{"formula": "Mg2Si", "sg": "Fm-3m, cubic", "case": "single point on the r2SCAN geometry", "measured": "bulk modulus = 55 GPa", "xc": "RPA", "bulk modulus [GPa]": 57}
{"formula": "Zr2Ag", "sg": "I4/mmm, tetragonal", "measured": "volume = 21.08 Å³/atom (diffraction)", "xc": "DFT-r2SCAN", "volume [Å³ per atom]": 21}
{"formula": "Eu2ZnGe2OS6", "sg": "P-421m, tetragonal", "xc": "PBE0", "net moment [μB per atom]": 1.2}
{"formula": "HfRh3", "sg": "Pm-3m, cubic", "xc": "B3LYP", "energy of formation [eV per atom]": -0.9}
{"formula": "CsNO3", "sg": "P31, trigonal", "measured": "volume = 18.00 Å³/atom (diffraction)", "xc": "vdW-DF3-opt2", "volume [Å³ per atom]": 17}
{"formula": "tiemannite (HgSe)", "measured": "bulk modulus = 50 GPa (zincblende)", "xc": "rVV10", "bulk modulus [GPa]": 44}
{"formula": "monoclinic Li2ZrO3", "xc": "SCAN", "volume [Å³ per atom]": 10}
{"formula": "CdCr2Se4 spinel", "measured": "Debye temperature = 237 K (polycrystal, calorimetric, low-temperature heat capacity)", "xc": "DFT (LDA)", "longitudinal speed of sound [km/s]": 4.44, "transverse speed of sound [km/s]": 2.11, "Debye temperature [K]": 255}
{"formula": "rock-salt EuS", "measured": "zone-centre TO phonon = 178.4 cm⁻¹ (cubic, IR measurement)", "xc": "optB86b-vdW", "remark": "without LO-TO splitting", "top optical phonon [cm⁻¹]": 214}
{"formula": "Cs2CdSn3Se8", "sg": "P212121, orthorhombic", "case": "lattice parameters and atomic positions from r2SCAN+rVV10", "measured": "band gap = 2.16 eV (orthorhombic)", "xc": "G0W0@r²SCAN", "calculated least direct gap [eV]": 2.46}
{"formula": "tetragonal FeTe", "sg": "P4/nmm, tetragonal", "measured": "FeTe (P63/mmc): volume = 17.67 Å³/atom (diffraction)", "xc": "AM05", "volume [Å³ per atom]": 22}
{"formula": "BaGd2CuO5", "sg": "Pnma", "xc": "PBE0", "calculated least direct gap [eV]": 4.53}
{"formula": "Sc3CrO6", "sg": "R-3, rhombohedral", "measured": "a = 8.82, c = 10.22 Å", "xc": "B3LYP", "lattice constant a [Å]": 8.821, "lattice constant c [Å]": 10.293}
{"formula": "PtSe2", "sg": "P-3m1, trigonal", "case": "lattice parameters and atomic positions from r2SCAN+rVV10", "measured": "PtSe2 (1T, P-3m1): band gap = 0.62 eV (film, bilayer, scanning tunneling spectroscopy)", "xc": "HISS", "calculated band gap [eV]": 0.2}
{"formula": "Y2C electride", "measured": "a = 3.625, c = 17.964 Å (diffraction)", "xc": "DFT-r2SCAN", "lattice constant a [Å]": 3.619, "lattice constant c [Å]": 18.397}
{"formula": "trigonal Cs3Sb2Cl9", "sg": "P321, trigonal", "xc": "r²SCAN+D4", "energy of formation [eV per atom]": -1.7}
{"formula": "delafossite LaCuO2", "sg": "R-3m", "measured": "volume = 18.10 Å³/atom (diffraction)", "xc": "DFT-PBE", "volume [Å³ per atom]": 18}
{"formula": "rutile CrO2", "sg": "P42/mnm", "xc": "BLYP", "longitudinal speed of sound [km/s]": 8.89, "transverse speed of sound [km/s]": 4.96, "Debye temperature [K]": 753}
{"formula": "NaV2O4", "sg": "C2/c, monoclinic", "xc": "DFT-r2SCAN", "lattice constant a [Å]": 11.713, "lattice constant b [Å]": 5.759, "lattice constant c [Å]": 5.067, "cell angle β [degrees]": 107.37}
{"formula": "NASICON-type RbTi2(PO4)3", "xc": "vdW-DF2", "elastic constant C33 [GPa]": 211, "elastic constant C44 [GPa]": 74.8, "elastic constant C66 [GPa]": 47.2}
{"formula": "beta-UO3", "xc": "r²SCAN+rVV10", "remark": "it relaxed far from the starting structure", "lattice constant a [Å]": 4.058, "lattice constant b [Å]": 14.180, "lattice constant c [Å]": 10.048, "cell angle β [degrees]": 99.46}
{"formula": "Ba3P3O10Cl", "sg": "Pca21", "xc": "optB86b-vdW", "energy of formation [eV per atom]": -2.8}
{"formula": "Ta4AlC3", "sg": "P63/mmc", "xc": "r²SCAN+rVV10", "cohesive energy [eV per atom]": 8.13}
{"formula": "sursassite (Mn2Al3Si3O11(OH)3)", "xc": "MS2", "energy of formation [eV per atom]": -2.4}
{"formula": "InSb2S4Cl", "sg": "C2/m, monoclinic", "case": "lattice parameters and atomic positions from r2SCAN+rVV10", "measured": "band gap = 1.8 eV (UV-vis diffuse reflectance)", "xc": "r²SCAN+rVV10 with independent particles and HSE06's gap, where absorption reaches 1 per μm", "remark": "by direct transitions alone, 0.08 eV above the indirect gap", "calculated optical gap [eV]": 2.28}
{"formula": "chalcopyrite AgAlSe2", "sg": "I-42d, tetragonal", "measured": "volume = 23.83 Å³/atom (diffraction)", "xc": "revTPSS", "volume [Å³ per atom]": 25}
{"formula": "antifluorite Rb2S", "sg": "Fm-3m, cubic", "measured": "a = 7.65 Å (antifluorite)", "xc": "revTPSS", "lattice constant a [Å]": 7.811}
{"formula": "C15 CsBi2", "measured": "Debye temperature = 123 K (single crystal, calorimetric, low-temperature specific heat)", "xc": "RPBE", "longitudinal speed of sound [km/s]": 2.18, "transverse speed of sound [km/s]": 1.11, "Debye temperature [K]": 107}
{"formula": "La4InSbS9", "sg": "P41212, tetragonal", "measured": "optical gap = 2.07 eV", "xc": "DFT-PBEsol", "calculated band gap [eV]": 2.1}
{"formula": "NdScO3", "sg": "Pnma", "xc": "MS2", "isotropic shear modulus [GPa]": 87.1, "isotropic Young's modulus [GPa]": 224, "isotropic Poisson's ratio": 0.285, "elastic constant C11 [GPa]": 291, "elastic constant C12 [GPa]": 115, "elastic constant C13 [GPa]": 131}
{"formula": "3C-SiC", "sg": "F-43m", "measured": "Debye temperature = 1200 K (3C)", "xc": "DFT-HSE06", "Debye temperature [K]": 1189}
{"formula": "NH4Cl phase III", "measured": "NH4Cl (solid, Pm-3m): bulk modulus = 18.2 GPa (single crystal, 300 K, from single-crystal elastic constants, cubic)", "xc": "rev-vdW-DF2", "bulk modulus [GPa]": 26}